Computed values

1. monoclinic Mg3(BO3)(OH)2F (space group Pm): r²SCAN band gap Eg neglecting spin-orbit coupling (r2SCAN) 4.58 eV
2. triclinic C9H10N2O5 (space group P-1): r²SCAN band gap Eg neglecting spin-orbit coupling (r2SCAN) 3.61 eV
3. orthorhombic Rb2S (rubidium sulfide) (space group Pnma): r²SCAN band gap Eg neglecting spin-orbit coupling (r2SCAN) 2.69 eV
4. orthorhombic LaYZr2O7 (space group Imma): r²SCAN band gap Eg neglecting spin-orbit coupling (r2SCAN) 3.96 eV
5. monoclinic Na3GaRh2O6 (space group C2/m): r²SCAN band gap Eg neglecting spin-orbit coupling (r2SCAN) 2.17 eV
6. orthorhombic CaInP (space group Pnma): r²SCAN band gap Eg neglecting spin-orbit coupling (r2SCAN) 0.32 eV
7. tetragonal Ra2InO3Br (space group P4/nmm): r²SCAN band gap Eg neglecting spin-orbit coupling (r2SCAN) 2.16 eV
8. TlCuSc2S4 (space group Cmcm): r²SCAN band gap Eg neglecting spin-orbit coupling (r2SCAN) 0.68 eV
9. orthorhombic PbPtO2 (space group Imma): r²SCAN band gap Eg neglecting spin-orbit coupling (r2SCAN) 0.39 eV
10. monoclinic SiCH2Cl3 (space group P2_1/c): r²SCAN band gap Eg neglecting spin-orbit coupling (r2SCAN) 6.13 eV
11. hexagonal NaLa3SiS7 (space group P6_3): r²SCAN band gap Eg neglecting spin-orbit coupling (r2SCAN) 2.40 eV
12. C6H7NO6S2 (space group P-1): r²SCAN band gap Eg neglecting spin-orbit coupling (r2SCAN) 4.15 eV
13. rock-salt barium oxide (space group Fm-3m): r²SCAN band gap Eg neglecting spin-orbit coupling (r2SCAN) 2.33 eV; vs observed: band gap 4.0 eV (rocksalt)
14. SrTiGeO5 (space group P21/c): r²SCAN band gap Eg neglecting spin-orbit coupling (r2SCAN) 3.37 eV
15. trigonal TlAgSeCl6 (space group P312): r²SCAN band gap Eg neglecting spin-orbit coupling (r2SCAN) 1.83 eV
16. monoclinic K4AuBr2Cl (space group P2/m): r²SCAN band gap Eg neglecting spin-orbit coupling (r2SCAN) 3.62 eV
17. tetragonal La2MgO2Se2 (space group P-4m2): r²SCAN band gap Eg neglecting spin-orbit coupling (r2SCAN) 3.18 eV
18. monoclinic C18H16N2S4 (space group P2_1/c): r²SCAN band gap Eg neglecting spin-orbit coupling (r2SCAN) 3.40 eV
19. monoclinic NaSr2AcO4 (space group P2/m): r²SCAN band gap Eg neglecting spin-orbit coupling (r2SCAN) 3.10 eV
20. cubic Cs2KRhH6 (space group Fm-3m): r²SCAN band gap Eg neglecting spin-orbit coupling (r2SCAN) 2.97 eV
21. rhombohedral FrPt2Se3 (space group R-3m): r²SCAN band gap Eg neglecting spin-orbit coupling (r2SCAN) 1.25 eV
22. rhombohedral LiMgSeI (space group R3m): r²SCAN band gap Eg neglecting spin-orbit coupling (r2SCAN) 3.71 eV
23. orthorhombic ordered RbAuTe0.5Se0.5 (space group Amm2): r²SCAN band gap Eg neglecting spin-orbit coupling (r2SCAN) 2.06 eV
24. CsLiBaF4 (space group Cmcm): r²SCAN band gap Eg neglecting spin-orbit coupling (r2SCAN) 6.92 eV
25. Rb2TeI2Br4 (space group I4/m): r²SCAN band gap Eg neglecting spin-orbit coupling (r2SCAN) 1.88 eV
26. perovskite rubidium calcium hydride: r²SCAN band gap Eg neglecting spin-orbit coupling (r2SCAN) 3.77 eV
27. CaV2O2F8 (space group C2/m): r²SCAN band gap Eg neglecting spin-orbit coupling (r2SCAN) 3.63 eV
28. tetragonal K2TlTaTe4 (space group I-4): r²SCAN band gap Eg neglecting spin-orbit coupling (r2SCAN) 1.27 eV
29. Ga2S3 (space group I41md): r²SCAN band gap Eg neglecting spin-orbit coupling (r2SCAN) 3.15 eV; vs observed: Ga2S3 (monoclinic, Cc): band gap 3.05 eV (single crystal, 300 K, thermoreflectance)
30. cubic MgZrIrAl (space group F-43m): r²SCAN band gap Eg neglecting spin-orbit coupling (r2SCAN) 1.15 eV
31. monoclinic K3SnTe3 (space group P2_1/c): r²SCAN band gap Eg neglecting spin-orbit coupling (r2SCAN) 1.63 eV
32. trigonal Cs3IBr2 (space group P-3m1): r²SCAN band gap Eg neglecting spin-orbit coupling (r2SCAN) 4.51 eV